Simulation summary

Compound	Space group	Case	Method	Result	expt.
KCdCl3	R-3	-	r2SCAN+rVV10	volumetric mass density 3.03 g/cm³; atomisation energy per atom 2.99 eV/atom	KCdCl3 (E24, Pnma): density 3.33 g/cm³
AuZnAgSiTe4	No. 82	-	hybrid DFT (HSE06)	calculated E_g^dir 0.98 eV	-
CuGaCOCl4	P-1	-	hybrid DFT (HSE06)	calculated E_g^dir 5.12 eV; calculated energy gap including spin-orbit interaction 5.11 eV	-
Mg2AlTaO6	R3	-	hybrid DFT (HSE06)	calculated E_g^dir 6.42 eV; calculated energy gap including spin-orbit interaction 6.05 eV; volumetric mass density 5.84 g/cm³; decomposition energy ΔE_d (compound minus competing phases) 49 meV atom⁻¹	-
MgEuSr2Si2O8	No. 2	-	DFT (r2SCAN)	volumetric mass density 4.98 g/cm³; decomposition energy ΔE_d (compound minus competing phases) 0 meV atom⁻¹; atomisation energy per atom 6.06 eV/atom	-
TiGeO4	No. 13	(021) surface plane	DFT (r2SCAN)	surface energy 1.16 J m-2	-
Al12Ru4Er3	No. 194	(21-30) surface plane	DFT (r2SCAN)	surface energy 1.75 J m-2	-
Li2GeS3	Imm2	-	r2SCAN+rVV10	shear modulus 15 GPa; Young's modulus E 40 GPa	-
Pt4SrAs6	No. 148	temperature: 300	DFT (r2SCAN)	lattice thermal conductivity along the most conductive direction at 300 K (BTE, r2SCAN) 14.30 W/(m K); lattice contribution to the thermal conductivity at 300 K (directional average, single isotope per element, r2SCAN + BTE) 11.77 W/(m K); four-phonon (4ph) share of scattering among the phonons responsible for heat transport at 300 K from the Peierls–Boltzmann equation in r2SCAN 3.2 %; phonon mean-free-path at a normalised accumulated thermal conductivity of 0.5 at 300 K (Peierls–Boltzmann equation, r²SCAN) 90.3 nm; aa component of the lattice thermal conductivity tensor at 300 K (BTE with r2SCAN force constants) 10.44 W/(m K); κ_lat,b (300 K, BTE, r2SCAN) 10.44 W/(m K)	-
Cu2BeGeS4	I-4	temperature: 300, grain: 20	Boltzmann equation in PET-MAD, on a structure that the potential relaxed and DFT didn't	direction-averaged κ_L for 20 nm grains at 300 K from the phonon BTE with an MLIP 1.47 W/(m K)	-
Ag2HgGeS4	I-42m	(001) surface	DFT (r2SCAN)	ionization potential 5.32 eV	-
beta-indium monoselenide	-	-	HSE06 with spin-orbit coupling where it matters, averaged at 300 K	average hole effective mass (HSE06) 0.32 m0	InSe (3-layer polytype, R3m): hole mass 0.73 m_e (in the basal plane, photoluminescence of acceptor levels)